LiNbO3-type FeTiO3, on the lattice of MnTiO3 by vdW-DF-C09 → magnetic moment per atom 0.00 Bohr magnetons per atom
Fe3Co3Pt2 (Pmmm) by DFT (r2SCAN) → magnetic moment per atom 1.88 Bohr magnetons per atom
MnCoPd3Ni3 (P-4m2), -2% uniaxial strain along [001] by DFT-PBEsol → magnetic moment per atom 1.07 Bohr magnetons per atom
Fe2Co4InAl (R-3m), +3.6% biaxial strain in the (0001) plane, other dimensions held by r2SCAN+rVV10 → magnetic moment per atom 1.35 Bohr magnetons per atom
FeCo9 (P-6m2), at 4.5 GPa by WC → magnetic moment per atom 1.60 Bohr magnetons per atom
CrNiCl3Br3 (R3) by DFT (LDA) → magnetic moment per atom 0.22 Bohr magnetons per atom
Co3PdFe2 (P3m1) by DFT (r2SCAN) → magnetic moment per atom 1.88 Bohr magnetons per atom
Nb2VNi9 (P63mc) by DFT-PBE → magnetic moment per atom 0.24 Bohr magnetons per atom
Cu2NiAl (F-43m), on the lattice of Cu2NiSn by DFT (r2SCAN) → magnetic moment per atom 0.00 Bohr magnetons per atom
Gd2Fe14Zn3C2 (C2/m) by PBE+U → magnetic moment per atom 0.61 Bohr magnetons per atom
O3-type NaCrS2 (R-3m) by vdW-DF-cx → magnetic moment per atom 0.75 Bohr magnetons per atom
Mg4VN4 (P-43m), -2.4% biaxial strain in the (001) plane by r2SCAN+rVV10 → magnetic moment per atom 0.11 Bohr magnetons per atom
MnFeAs (P-62m) by SCAN → magnetic moment per atom 1.57 Bohr magnetons per atom
B2 NiMn (Pm-3m) by DFT-PBE → magnetic moment per atom 2.18 Bohr magnetons per atom
PdCo3GeSi (Pmma) by DFT-PBE → magnetic moment per atom 0.24 Bohr magnetons per atom
Cr2PCl (P4mm) by DFT (r2SCAN) → magnetic moment per atom 0.00 Bohr magnetons per atom
In2CdMnCl6 (R3) by DFT-PBEsol → magnetic moment per atom 0.50 Bohr magnetons per atom
GdRuAu2Cu8 (P63/mmc) by PBE+U → magnetic moment per atom 0.59 Bohr magnetons per atom
W6Cr6B (Fd-3m) by DFT-PBE → magnetic moment per atom 0.00 Bohr magnetons per atom
NaMnFeF6 (P321) by PBE+U → magnetic moment per atom 0.00 Bohr magnetons per atom
CrTiNbN3 (P-3m1) by WC → magnetic moment per atom 0.36 Bohr magnetons per atom
K3LiVO4 (C2/c) by PBE+U → magnetic moment per atom 0.11 Bohr magnetons per atom
VS2, 2D form, +1.5% uniaxial strain along a shortest lattice vector, other dimensions held by DFT (LDA) → magnetic moment per atom 0.10 Bohr magnetons per atom
GdCo3B2 (P6/mmm), -1.5% uniaxial strain along [0001] by LDA (VWN) → magnetic moment per atom 1.16 Bohr magnetons per atom; vs measured: unstrained GdCo3B2 (P6/mmm): saturation moment per atom = 1.07 μB
LaCo2As2 (I4/mmm), on the lattice of LaCo2P2 by DFT-PBEsol → magnetic moment per atom 0.10 Bohr magnetons per atom; vs measured: LaCo2As2 (I4/mmm): net moment = 0.176 μB/atom (with 1.98 Co atoms per formula unit, at 10 K, from the magnetisation in a field, on a polycrystal)
MnRuO3 (R3c), +1% biaxial strain in the (0001) plane by RPBE (remark: doubtful) → magnetic moment per atom 0.60 Bohr magnetons per atom
NiCu3Al (R3m) by DFT-PBE → magnetic moment per atom 0.05 Bohr magnetons per atom
VNbS4 (P2/m) by DFT-PBE → magnetic moment per atom 0.20 Bohr magnetons per atom
Sr3Co2MoO9 (P63/mmc) by DFT (r2SCAN) → magnetic moment per atom 0.00 Bohr magnetons per atom
NaCrO2 (C2/m), +1.5% uniaxial strain along [001] by DFT (r2SCAN) → magnetic moment per atom 0.00 Bohr magnetons per atom
TiVO4 (I-4m2), started as Imm2 by DFT-PBEsol → magnetic moment per atom 0.15 Bohr magnetons per atom
PdCoNi6 (R-3m) by DFT (r2SCAN) → magnetic moment per atom 0.77 Bohr magnetons per atom